Calculated properties

When La2NiO4 (space group I4/mmm) (+5.4% shear strain between [100] and [001]) is calculated with vdW-DF-cx (remark: not the ground state), the net moment is 0.12 μB per atom.
We ran hybrid DFT (HSE06) on TaCo$_3$B$_2$ (space group No. 191) and found that its volume is 9.5 Å³ per atom.
When Au$_4$In$_3$Sn$_3$Sb$_2$ (space group No. 160) (-0.5% biaxial strain in the (0001) plane) is calculated with DFT (r2SCAN), the volume is 25.0 Å³ per atom.
When HfTa2TiO8 (space group P2/m) is calculated with DFT (r2SCAN), the reflectance at 589 nm is 4.045 %, the refractive index at 589 nm is 1.480, the extinction coefficient at 589 nm is 0.138, the refractive index at 193 nm is 2.083 and the extinction coefficient at 193 nm is 1.223.
We ran DFT (PBEsol) on Mn$_8$Cr (space group No. 139) and found that its lowest optical phonon at the zone centre (negative if imaginary) is -136.0 cm⁻¹.
When CrRh$_4$ (space group No. 87) (-1% biaxial strain in the (001) plane) is calculated with DFT (r2SCAN), the strain normal to the (001) plane is 0.938 %.
We ran hybrid DFT (HSE06) on wurtzite ZnS (+1.2% shear strain between [1-100] and [11-20]) and found that its mean electron mass is 0.20 electron masses. As measured, unstrained ZnS (P63mc) has an electron mass of 0.28 m_e (experimental value quoted from Madelung's 1992 compilation).
We ran DFT (r2SCAN) on Sc4SnSbTe2 (space group P2/m) and found that its volume is 25.6 Å³ per atom.